First-principles data

Ag1 Li1 Te1 in F-43m, (110) slab, 9.2 Å thick layer by HSE06@PBE => calculated band gap 2.01 eV
vacancy-ordered double perovskite Cs2SnCl6 in Fm-3m by HSE06@PBE => calculated band gap 3.99 eV [experiment: optical gap 4.39 eV (powder, UV-vis absorption edge)]
S3 Te1 Zn4 in P-43m by PBE+U+D3(BJ) => calculated band gap 1.41 eV
La3 Nb2 O14 Y3 in C2 by PBE0@PBE => calculated band gap 5.53 eV
Mo2 S3 Se1 in Cm, free-standing 2D crystal, 2L by PBE => calculated band gap 1.15 eV [experiment: Mo2 S3 Se1 (alloy, P63/mmc): optical gap 1.79 eV (1 layer, photoluminescence)]
rhombohedral lanthanum cobaltate by PBE => calculated band gap 0.00 eV [experiment: band gap 0.8 eV (perovskite, approximate value)]
t-barium tin tetrafluoride, free-standing 2D crystal, 2L by PBE+D3(BJ) => calculated band gap 3.37 eV
WMoTe4 in Cm, sheet, 3 layers by HSE06@PBE => calculated band gap 1.22 eV
C1 Ge5 in P3m1, (11-20) slab, 3.8 Å thick layer by PBEsol => calculated band gap 0.35 eV
B3 N1 P2, free-standing 2D crystal by PBE => calculated band gap 0.92 eV
cubic CsO4Cl in F-43m, (110) surface, 8.6 Å film by PBE0@PBE (remark: doubtful: the cell's symmetry or starting geometry may have kept it from a lower structure) => calculated band gap 7.31 eV
Mo4 V1 in Fmmm by PBE => calculated band gap 0.00 eV
As2 Ba1 Cr2 in I4/mmm by PBE (remark: not the ground state) => calculated band gap 0.00 eV [experiment: band gap 0 eV (ThCr2Si2 type tetragonal, metallic, no gap)]
NbTeSe, sheet by LDA => calculated band gap 0.00 eV
rock-salt BaO in Fm-3m, (001) surface, 11.2 Å film by rev-vdW-DF2 => calculated band gap 1.83 eV [experiment: bulk BaO (Fm-3m): band gap 3.95 eV]
beta-InGaO₃ by PBEsol+D3(BJ) => calculated band gap 1.15 eV [experiment: band gap 3.3 eV (β-Ga2O3 type, approximate)]
Al1 Mo1 Nb1 in P3m1, (11-20) slab, 4.5 Å thick layer by r2SCAN+SOC => calculated band gap 0.00 eV
Al2 Bi2 Cl8 Cu2 S3 in P6₃/m, free-standing 2D crystal, 2L by HSE06 => calculated band gap 2.26 eV
PdGe (palladium monogermanide), film, in (001) orientation,, film thickness ~10 Å by r2SCAN+rVV10 => calculated band gap 0.00 eV
Tl3AsSe2S in Cm by r2SCAN => calculated band gap 0.98 eV
Au4 I1 N1 in I-4m2, (100) slab, 14.4 Å thick layer by r2SCAN => calculated band gap 0.00 eV
NbRh in P4/mmm by optB88-vdW => calculated band gap 0.00 eV [experiment: band gap 0 eV (L1_0, a metal, no gap)]
As1 K1 Sn1, film, in (10-10) orientation,, t ≈ 7 Å, outermost As atoms replaced with Sb by r2SCAN => calculated band gap 0.45 eV
C1 Nb1 Ta1 in P3m1, (11-20) slab, 4.7 Å thick layer by optB88-vdW => calculated band gap 0.00 eV